According to r2SCAN meta-GGA, Rb3NaW2O8 (space group P-3m1) has a volume per atom of 18.5 Å3/atom.
At the HSE06 hybrid DFT level, CaZnSi2P4 (space group I-4) shows a volume per atom of 21.3 Å3/atom.
According to HSE06+D3, CuAuInGaSe4 (space group I-4) has a volume per atom of 23.6 Å3/atom.
According to r2SCANh, MnSn15O32 (space group Fmmm) has a volume per atom of 11.8 Å3/atom.
According to r2SCAN meta-GGA, Dy2Ir2Sn (space group P4/mbm) has a volume per atom of 21.2 Å3/atom.
According to r2SCAN meta-GGA, inverse spinel MgGa2O4 (space group Imma) has a volume per atom of 10.1 Å3/atom.
At the r2SCAN meta-GGA level, Sc7Mg5 (space group Cm) shows a volume per atom of 24.1 Å3/atom.
At the r2SCAN meta-GGA level, CaNb2O4 (space group Pbcm) shows a volume per atom of 12.6 Å3/atom. Measurements on it find a volume of 12.55 Å³/atom (diffraction).
At the r2SCAN meta-GGA level, Pd5TlSb3 (space group Cmcm) shows a volume per atom of 21.3 Å3/atom.
According to r2SCAN meta-GGA, CsGdBeTe3 (space group Cmcm) has a volume per atom of 36.3 Å3/atom.
At the r2SCAN+rVV10 level, Ag2CuPTe4 (space group I-4) shows a volume per atom of 28.2 Å3/atom.
According to r2SCAN+rVV10, Sr5Bi3O (space group I4/mcm) has a volume per atom of 33.1 Å3/atom.
At the r2SCAN meta-GGA level, K2PbIn2O6 (space group C2/m) shows a volume per atom of 16.1 Å3/atom.
According to DFT (PBEsol), La16FePd31B32C16 (space group I-42m) has a volume per atom of 13.0 Å3/atom.
At the r2SCAN+rVV10 level, PbO (space group Cmcm) shows a volume per atom of 19.1 Å3/atom. Experiment gives PbO (P4/nmm) a volume of 19.84 Å³/atom (diffraction).
According to r2SCAN meta-GGA, BaPdIn6 (space group P4/mmm) has a volume per atom of 26.6 Å3/atom.